| formula | symmetry | system | theory | result | observed |
|---|---|---|---|---|---|
| hawleyite (cadmium sulphide) | - | - | PET-OMAD-S (machine-learned potential) | G$_{Hill}$ 16.51 GPa; modulus of elasticity (Hill average) 45.37 GPa; elastic constant C$_{11}$ 72.12 GPa; elastic constant C$_{12}$ 53.98 GPa; elastic constant C$_{44}$ 24.63 GPa; Hill-averaged Poisson ratio 0.374 | CdS (hexagonal, P63mc): shear modulus = 15 GPa (293 K, polycrystal average from single-crystal data), Young's modulus = 42 GPa (293 K, polycrystal average from single-crystal data), Poisson's ratio = 0.38 (polycrystal, 293 K) |
| Al3P2N | P3m1 | - | PET-OMAD-S (machine-learned potential) | G$_{Hill}$ 43.69 GPa; modulus of elasticity (Hill average) 114.2 GPa; elastic constant C$_{11}$ 150.7 GPa; elastic constant C$_{12}$ 64.90 GPa; elastic constant C$_{13}$ 62.18 GPa; elastic constant C$_{33}$ 219.4 GPa | - |
| cristobalite-type boron arsenate | - | - | DFT-PBEsol | G$_{Hill}$ 40.96 GPa; modulus of elasticity (Hill average) 97.37 GPa; elastic constant C$_{11}$ 113.2 GPa; elastic constant C$_{12}$ -11.98 GPa; elastic constant C$_{13}$ 44.55 GPa | - |
| CoRhAl$_3$ intermetallic | P3m1, no. 156 | - | MACE-MPA-0 (machine-learned potential) | G$_{Hill}$ 71.97 GPa; modulus of elasticity (Hill average) 184.5 GPa; elastic constant C$_{11}$ 221.2 GPa; elastic constant C$_{12}$ 93.41 GPa; elastic constant C$_{13}$ 89.75 GPa; elastic constant C$_{33}$ 286.0 GPa | - |
| Zn$_4$TeSe$_3$ | P$\bar{4}$3m, no. 215 | - | Stillinger-Weber (force field) | G$_{Hill}$ 32.85 GPa; modulus of elasticity (Hill average) 85.56 GPa; maximum phonon frequency at Γ (simulation cell) 323.5 1/cm; alloy formation enthalpy from the F$\bar{4}$3m parent compounds ZnSe and ZnTe 17.43 meV per atom; Hill-averaged Poisson ratio 0.302; polycrystalline longitudinal sound velocity 4.657 km/s | - |
| zincblende boron phosphide | - | - | DFT-PBEsol | G$_{Hill}$ 163.6 GPa; modulus of elasticity (Hill average) 371.1 GPa; elastic constant C$_{11}$ 346.0 GPa; elastic constant C$_{12}$ 80.71 GPa; elastic constant C$_{44}$ 188.1 GPa | shear modulus = 136 GPa, Young's modulus = 324 GPa, C11 = 315 GPa (293 K), C12 = 100 GPa (293 K), C44 = 160 GPa (zincblende, 298 K, Brillouin scattering) |
| zincblende boron arsenide | - | under 3 GPa pressure | DFT-PBEsol | G$_{Hill}$ 131.8 GPa; modulus of elasticity (Hill average) 307.2 GPa; elastic constant C$_{11}$ 291.6 GPa; elastic constant C$_{12}$ 83.88 GPa; elastic constant C$_{44}$ 154.6 GPa | BAs (F-43m) at ambient pressure: C11 = 291 GPa (single crystal, 295 K, picosecond interferometry); BAs (cubic, F-43m) at ambient pressure: Young's modulus = 388 GPa (single crystal), C12 = 79.5 GPa (single crystal, 298 K), C44 = 149 GPa (single crystal, 298 K); BAs (zinc blende, F-43m) at ambient pressure: shear modulus = 128 GPa (single crystal, from measured elastic constants) |
| AlB2N2P | P3m1 | - | PET-OMat-S (machine-learned potential) | G$_{Hill}$ 65.75 GPa; modulus of elasticity (Hill average) 177.3 GPa; elastic constant C$_{11}$ 306.6 GPa; elastic constant C$_{12}$ 154.1 GPa; elastic constant C$_{13}$ 63.77 GPa; elastic constant C$_{33}$ 608.0 GPa | - |